compound	symmetry	system	experimental value	functional	atomic volume [Å^3/atom]
BaSnS2	P2_1/c	+1% [010] uniaxial strain	unstrained BaSnS2 (P21/c): volume 28.57 Å³/atom (diffraction)	DFT-r2SCAN	29.9
hcp rhodium	-	-	Rh (Fm-3m): volume 13.75 Å³/atom (diffraction)	PET-OMat-S (machine-learned potential)	14.1